First-principles data

| Crystal | Space group | System | observed | Functional | Remark | Result |
|---|---|---|---|---|---|---|
| GeZnSSe | No. 38 | - | - | rev-vdW-DF2 | - | ρ<sub>calc</sub> 5.104 g/cc; average nearest-neighbor distance ⟨d<sub>NN</sub>⟩ 2.569 Å; lattice parameter a 3.551 Å; unit cell dimension b 3.533 Å; unit-cell edge length c 12.92 Å; Ge-site bond length averaged over the 6 nearest neighbours 2.784 Å |
| ZrNbCN | No. 160 | - | - | PET-OMat-S (machine-learned potential) | - | formation energy per atom -1.11 eV/atom |
| ordered MoSe<sub>1.5</sub>Te<sub>0.5</sub> | No. 156 | -0.75% uniaxial strain parallel to [0001] | MoSe1.5Te0.5 (alloy, P63/mmc): optical gap = 1.42 eV (1 layer, photoluminescence peak) | HSE06@PBE | - | computed bandgap 0.96 eV |
| PbZnTe2 | P-4m2 | on the lattice of HgZnTe2 | - | HSE06 hybrid DFT | - | computed direct gap E<sub>g</sub>,dir 1.700 eV |
| ordered Mg<sub>0.5</sub>Cd<sub>0.5</sub>Sc<sub>2</sub>Al | No. 166 | - | - | DFT-LDA | - | lattice parameter a 4.790 Å; unit-cell edge length c 23.51 Å; ρ<sub>calc</sub> 3.951 g/cc; average nearest-neighbor distance ⟨d<sub>NN</sub>⟩ 2.915 Å; shortest Cd–neighbor distance in the first coordination shell 2.908 Å; largest Cd–ligand distance in the first coordination shell 2.926 Å |
| CaSnO2 | R3m | - | - | GW (G0W0@PBE) | - | computed direct gap E<sub>g</sub>,dir 3.194 eV |
| MgCu2-type BaPd<sub>2</sub> | - | under biaxial strain of +1.6% in the (001) plane | - | DFT-LDA | doubtful | D(E) averaged from about 0.2 eV below to about 0.2 eV above E<sub>F</sub> 0.234 states/eV per atom |
| ordered Ga<sub>0.5</sub>Al<sub>0.5</sub>P | No. 160 | lattice fixed to that of GaAlAs<sub>2</sub> | - | GGA-PBEsol | doubtful | static dielectric constant ε<sub>0</sub> 13.2 |
| CdZrN2 | R-3m | - | - | GGA-PBE | doubtful | m<sub>e</sub>* 0.23 m_e |
| CoSe | No. 194 | 2 GPa | - | PW91 | - | D(E) averaged from about 0.2 eV below to about 0.2 eV above E<sub>F</sub> 0.885 states/eV per atom; mean carrier speed at the Fermi energy 3.259 10⁵ m/s |
| In3Al2P3As2 | Cm | +0.75% biaxial strain in the (001) plane | - | GGA-PBEsol | - | m<sub>e</sub>* 0.08 m_e |
| HfNbO₄ | No. 65 | - | - | r2SCAN meta-GGA | - | mean atomic volume 12.2 Å3/atom |
| corundum-type In<sub>2</sub>S<sub>3</sub> | - | under biaxial strain of +1.6% in the (0001) plane | unstrained In2S3 (beta, I41/amd): highest zone-centre phonon = 368 cm⁻¹ (300 K, Raman) | BLYP | without LO-TO splitting | top zone-centre optical mode 285 cm⁻¹ |
| ordered In<sub>0.25</sub>Al<sub>0.75</sub>BN<sub>2</sub> | No. 25 | - | - | PBE+D3(BJ) | - | ρ<sub>calc</sub> 3.296 g/cc; average nearest-neighbor distance ⟨d<sub>NN</sub>⟩ 1.593 Å; lattice parameter a 2.845 Å; unit cell dimension b 6.012 Å; unit-cell edge length c 10.34 Å; In-site bond length averaged over the 3 nearest neighbours 1.910 Å |
| TiSnSi<sub>2</sub>O<sub>8</sub> | No. 143 | 4.5 GPa | - | DFT-LDA | - | mean atomic volume 16.1 Å3/atom |
| fluorite-type PtSn2 | Fm-3m | on the lattice of PtIn2 | - | r2SCAN meta-GGA | without LO-TO splitting | top zone-centre optical mode 154 cm⁻¹ |
| K2TaNbO6 | P4mm | -0.75% uniaxial strain along [100] | - | GGA-PBE | doubtful | harmonic mean of the directional hole effective masses 1.528 m_e |
| Cu<sub>10</sub>Hg<sub>2</sub>Sb<sub>4</sub>S<sub>13</sub> | No. 121 | under biaxial strain of -1% in the (001) plane | - | GGA-PBEsol | doubtful: the gap is so narrow that the bands may be crossed or inverted | computed bandgap 0.04 eV |
| RuCoAl<sub>2</sub> | No. 139 | - | - | revPBE | - | computed bandgap 0.00 eV |
| HfSn<sub>3</sub>S<sub>7</sub>Se | No. 156 | - | - | r2SCAN+rVV10 | - | computed direct gap E<sub>g</sub>,dir 1.646 eV |
| ordered In<sub>0.75</sub>Ga<sub>0.25</sub>P | No. 215 | - | - | MACE-MPA-0 (machine-learned potential) | without LO-TO splitting | top zone-centre optical mode 320 cm⁻¹ |
| ScNbSi<sub>2</sub> | No. 31 | - | - | PET-OMat-S (machine-learned potential) | - | mean atomic volume 16.6 Å3/atom |
| PdO<sub>2</sub> | No. 225 | - | - | r2SCAN meta-GGA | doubtful: it includes the strain energy of another functional's geometry | formation energy per atom -0.12 eV/atom |
| Cu2InGaO4 | P-3m1 | +0.8% biaxial strain in the (10-10) plane | - | GGA-PBE | - | min. optical phonon freq. at Γ (imag. as negative) 46.16 cm⁻¹ |
| IrPtGe<sub>2</sub> | No. 31 | under biaxial strain of -0.8% in the (001) plane | - | r2SCAN meta-GGA | - | lattice parameter a 3.652 Å; unit cell dimension b 5.507 Å; unit-cell edge length c 6.287 Å; ρ<sub>calc</sub> 13.99 g/cc; average nearest-neighbor distance ⟨d<sub>NN</sub>⟩ 2.469 Å; shortest Ir–neighbor distance in the first coordination shell 2.483 Å |
| ordered W<sub>0.75</sub>Mo<sub>0.25</sub>Te<sub>2</sub> | No. 6 | [001] axis strained by +2.25%, remaining dimensions unchanged | - | LDA+SOC | - | D(E) averaged from about 0.4 eV below to about 0.4 eV above E<sub>F</sub> 0.324 states/eV per atom |
| FeCoPtNi | P4mm | - | - | EAM (force field) | without LO-TO splitting | top zone-centre optical mode 292 cm⁻¹ |
| ordered Ta<sub>0.75</sub>Nb<sub>0.25</sub>NO | No. 8 | - | - | HSE06@PBE | - | computed direct gap E<sub>g</sub>,dir 3.584 eV |
| Cd<sub>5</sub>ZnO<sub>6</sub> | No. 164 | under biaxial strain of +3% in the (0001) plane | - | GGA-PBEsol | - | strain energy E<sub>s</sub> 13.35 meV per atom; average in-plane normal stress (+ tensile, − compressive) 5.779 GPa |
| ordered PbTi<sub>0.5</sub>Hf<sub>0.5</sub>O<sub>3</sub> | No. 123 | - | - | GGA-PBEsol | - | harmonic mean of the directional hole effective masses 0.426 m_e |
| LiMoP<sub>2</sub>O<sub>8</sub> | No. 14 | -4.5% uniaxial strain parallel to [100] | - | CHGNet 0.3.0 (machine-learned potential) | - | mean atomic volume 12.3 Å3/atom |
| TaNbCN | Cm | +2.4% uniaxial strain along [100] | - | optB88-vdW | - | mean atomic volume 11.4 Å3/atom |